First-principles data

* Sc3MoN4 (P2/c): PET-OMat-S (machine-learned potential) heat of formation -1.61 eV atom⁻¹
* Sc3S4 (I-43d): DFT (LDA) D(E) averaged from about 0.4 eV below to about 0.4 eV above EF 0.632 states/eV per atom
* Ni6Ga2Al (C2/m): hybrid DFT (HSE06) (remark: doubtful: it includes the strain energy of another functional's geometry) heat of formation -0.30 eV atom⁻¹
* SiO2 (P6_322), -3% uniaxial deformation along [1-100], cell otherwise fixed: PBEsol+D3(BJ) calculated energy gap 6.05 eV [lab value: SiO2 (P3221): optical gap = 8.5 eV (the onset of absorption, not the exciton's peak, at 80 K, by optical absorption, on a single crystal)]